First-principles data

tetragonal magnesium zinc telluride (Mg$_{3}$Zn$_{2}$Te$_{5}$) (I$\bar{4}$m2, no. 119) was studied in HSE, where its calculated band gap equals 2.73 eV. Within HSE, monoclinic Sr$_{3}$In$_{2}$(PO$_{4}$)$_{4}$ (P2$_{1}$/c, no. 14) is found to have a calculated band gap of 5.89 eV. KLaGeS4 (P21) was studied in HSE, where its calculated band gap equals 3.45 eV. When it is measured, the band gap is 3.34 eV. Within r2SCANh, rhombohedral titanium tin sulfide (Ti$_{15}$SnS$_{32}$) (R$\bar{3}$m, no. 166) is found to have a calculated band gap of 0.45 eV. BeO (P42/mnm) was studied in HSE, where its calculated band gap equals 9.13 eV. Experimentally, BeO (P63mc) has a band gap of 10.59 eV (ground-state structure, not zinc-blende). rhombohedral B$_{6}$P (R$\bar{3}$m, no. 166) (start: r²SCAN) was studied in GW (G₀W₀@r2SCAN), where its calculated band gap equals 3.36 eV. In experiments on B6P (R-3m), the band gap is 3.3 eV (300 K, indirect). BaMg2Bi2 (P-3m1) was studied in r2SCANh, where its calculated band gap equals 1.42 eV. cubic calcium tantalum oxide (Ca$_{4}$Ta$_{6}$O$_{19}$) (I23, no. 197) was studied in G0W0 with spin-orbit coupling, where its calculated band gap equals 4.78 eV. hexagonal GaTe (P6$_{3}$/mmc, no. 194) was studied in HSE, where its calculated band gap equals 0.92 eV. When GaTe (P63/mmc) is measured, the smallest direct gap is 1.45 eV (film, optical transmission). Bi15InNb16O64 (P1) was studied in r²SCAN, where its calculated band gap equals 2.99 eV. Within HSE, trigonal cobalt tantalum oxide (Co$_{4}$Ta$_{2}$O$_{9}$) (P$\bar{3}$c1, no. 165) is found to have a calculated band gap of 3.63 eV. orthorhombic TeSeO$_{4}$ (Ima2, no. 46) (start: r²SCAN) was studied in GW (G₀W₀@r2SCAN), where its calculated band gap equals 5.01 eV.